Calculated properties

Task: estimate the rVV10 result for tetragonal CHN in I4mm (at 1 GPa).
Answer: lowest zone-centre optic mode frequency (negative when imaginary) 244.0 cm-1

Q: What does PET-OMat-S (machine-learned potential) give for monoclinic Sr₂MnO₃ in C2/c, monoclinic (+2% biaxial strain in the (001) plane) (remark: not the ground state)?
A: The V/N is 16.9 Å³/atom.

Q: What does DFT-PBEsol give for orthorhombic ZrIr₂Si in Cmcm, orthorhombic (-0.75% biaxial strain in the (010) plane)?
A: The V/N is 15.2 Å³/atom.

As measured, AsCu3 (P-3c1) has a volume of 13.48 Å³/atom (diffraction).
Q: What does DFT-r2SCAN give for AsCu3 in Pm-3m?
A: The V/N is 12.9 Å³/atom.

Task: estimate the DFT-PBEsol result for orthorhombic VFe₂B₄ in Immm, orthorhombic.
Answer: formation energy from the elements -0.62 eV per atom

Task: estimate the WC result for monoclinic Ag₂HgSnS₃Se in Pc, monoclinic (remark: doubtful: it includes the strain energy of another functional's geometry).
Answer: formation energy from the elements -0.18 eV per atom

Q: What does rev-vdW-DF2 give for monoclinic GaBr₂I in C2/m, monoclinic?
A: The modulus of rigidity (Hill average) is 8.99 GPa, the E_Hill is 23.14 GPa and the polycrystalline Poisson's ratio ν (Hill average) is 0.287.

Task: estimate the DFT-HSE06 result for cubic TaIrCuIn in F4̄3m, cubic (remark: doubtful: it includes the strain energy of another functional's geometry).
Answer: formation energy from the elements -0.34 eV per atom